Calculated properties

HfWO5 [I4mm, tetragonal]
functional: DFT-PBE
remark: doubtful: it includes the strain energy of another functional's geometry
formation energy: -2.58 eV/atom

WTaSb2 [P-6m2]
functional: DFT-PBEsol
remark: doubtful: it includes the strain energy of another functional's geometry
formation energy: 0.34 eV/atom

Sr2HfRuO6 [P4/mmm]
functional: SevenNet-l3i5 (machine-learned potential)
formation energy: -2.55 eV/atom

PbHgSTe [R3m]
functional: DFT-PBE
formation energy: -0.15 eV/atom

SnHfS2Se2 [P2/m, monoclinic]
functional: PBE+D3(BJ)
formation energy: -0.90 eV/atom

AlGaSe3 [R32, rhombohedral]
functional: MACE-MPA-0 (machine-learned potential)
formation energy: -0.57 eV/atom

Ca2CuFeO4 [P4/mmm, tetragonal]
functional: PBE+rVV10L
formation energy: -1.96 eV/atom

PbSi3C3Sn [P3m1, trigonal]
functional: DFT-PBEsol
remark: doubtful: it includes the strain energy of another functional's geometry
formation energy: 0.02 eV/atom

Cs2TeCl3I3 [R3m, rhombohedral]
functional: PET-OMat-S (machine-learned potential)
formation energy: -1.22 eV/atom

TaCl5 [P21/c, monoclinic]
functional: PBE+D3(BJ)
formation energy: -1.41 eV/atom
observed: TaCl5 (C2/m): formation enthalpy -205.05 kcal/mol (298 K, chlorination calorimetry)

CrSBr [Pmmn, orthorhombic], magnetic ordering: ferromagnetic
functional: rev-vdW-DF2
formation energy: -0.90 eV/atom

NbPtSe4 [P2/m, monoclinic]
functional: DFT (LDA)
remark: doubtful: it includes the strain energy of another functional's geometry
formation energy: -0.43 eV/atom

Ag2PbGeO4 [P-3m1, trigonal]
functional: DFT (LDA)
formation energy: -0.79 eV/atom

defect chalcopyrite HgGa2Te4 [I-4]
functional: AM05
remark: doubtful: it includes the strain energy of another functional's geometry
formation energy: -0.28 eV/atom

ThO2 [P42/mnm, tetragonal]
functional: DFT-r2SCAN
formation energy: -3.97 eV/atom
observed: ThO2 (Fm-3m): formation enthalpy -1226 kJ/mol (298 K)

NaLaHf2O6 [P4/mmm]
functional: DFT-r2SCAN
remark: doubtful: it includes the strain energy of another functional's geometry
formation energy: -3.60 eV/atom